Calculated properties

cubic CdO (Fm-3m)
functional: PBEsol
bulk modulus: 147 GPa
measured: bulk modulus = 140 GPa

tetragonal Sc3V3Tl2C2 (P-4m2)
functional: PBE
net moment: 0.30 μB per atom

cubic Cr3Si (Fm-3m)
functional: PBE
remark: doubtful
volume: 11.8 Å³ per atom
measured: Cr3Si (Pm-3n): volume = 11.81 Å³/atom (diffraction)

rhombohedral Li3Zr2Ir3B (R3m), -2.25% uniaxial strain along [0001]
functional: PBEsol
mean transverse strain: 0.621 %